DFT results

Cu₂MnSbS₄ (Fmm2), magnetic configuration: parallel; DFT-HSE06; total magnetic moment per atom 0.5 μ_B/atom
Mg₃SnPb₂As₃Sb₃ (Cm); PET-MAD-S 1.6 (machine-learned potential); V/N 32 A^3/atom
Hf₂Sn₃S₄Se₆ (P3m1); DFT (LDA); electron band mass 0.49 m_e
AuCuO (P2₁/m), -1% biaxial strain parallel to (100); DFT-r2SCAN; strain energy 0.294 meV/atom; average in-plane normal stress (+ tensile, − compressive) -0.330 GPa
Fe₂PtPd₃Ir₂ (Pmmm); DFT-PBEsol; V/N 14 A^3/atom
Ca₃PtPd₈ (R3̄m); DFT-HSE06; ΔEf -0.7 eV per atom
Ba₂Mg₂Sb₂O (I4/mmm); N12; ΔEf -1.2 eV per atom
LaP₂ (Fm3̄m); DFT-r2SCAN; ΔEf -0.4 eV per atom
Ca₃GeO₅ (I4/mcm); SevenNet-0 (machine-learned potential); bulk modulus 90 GPa
VSn₂ (Fddd); BEEF-vdW; V/N 21 A^3/atom; vs observed: volume = 20.24 Å³/atom (diffraction)
Ag₅Cu₃ (I4mm); SCAN+rVV10; V/N 15 A^3/atom
Pb₂SnTiO₆ (P4mm); DFT-PBEsol; ΔEf -2.0 eV per atom
PdGe (F4̄3m); optB88-vdW; mean density of states in a window of roughly ±0.2 eV centred on EF 0.490 states/eV per atom; mean carrier speed at the Fermi energy 8.671 10⁵ m/s; energy relative to the Pnma phase 384.0 meV/atom
NbW₄Mo₂ (Cm), -1.5% biaxial strain parallel to (001); SevenNet-0 (machine-learned potential); V/N 16 A^3/atom
Pd8Zn2Sb (C2/m); PET-OMat-S (machine-learned potential); bulk modulus 141 GPa
C₄H₉NO₂Se (P1̄), +0.5% [010] uniaxial strain; DFT (LDA); computed Eg 3.8 eV
RhSn₂ (Cmce), +1% [100] uniaxial strain; DFT (LDA) (remark: doubtful: the average over energy may be far from the value at the Fermi level itself, and can even change the other way); mean density of states in a window of roughly ±0.4 eV centred on EF 0.385 states/eV per atom
KSbBr₄ (C2/m); PBEsol+D3; hole conductivity effective mass (directional harmonic mean) 0.715 m_e; arithmetic mean of the Voigt and Reuss shear moduli 9.50 GPa; Young's modulus E in the Hill approximation 25.12 GPa; Poisson's ratio (Hill) 0.322
Pd₆InSb (P4/mmm); PET-OMAD-S (machine-learned potential) (remark: without LO-TO splitting); ω_max(Γ) 204 cm-1
MnGa₄ (Im3̄m); PBEsol+DMFT (remark: not the ground state); largest persistent d-electron local moment in the paramagnet 0.629 Bohr magnetons; largest instantaneous d-shell magnetic moment 1.978 Bohr magnetons; quasiparticle mass enhancement 1.652
RhPd₇ (Fm3̄m); DFT-HSE06 (remark: doubtful: it includes the strain energy of another functional's geometry); ΔEf 0.0 eV per atom
Ru6PtPd (Fm-3m); DFT (LDA); ΔEf 0.1 eV per atom
Cd₃Zn₃TeS₃Se₂ (Cm); SevenNet-l3i5 (machine-learned potential); ΔEf -0.6 eV per atom
Nb₂Mo₅ (I4/mmm), +1.6% [110] uniaxial strain; DFT-r2SCAN; computed Eg 0.0 eV